Calculated properties

formula, symmetry, theory, volume [Å3/atom], experimental value
ordered SrHf0.5Ti0.5O3, P4/mmm, DFT (PBE), 13.2, -
cubic AlAs, -, r2SCAN+D3(BJ), 22.6, volume 22.67 Å³/atom (diffraction)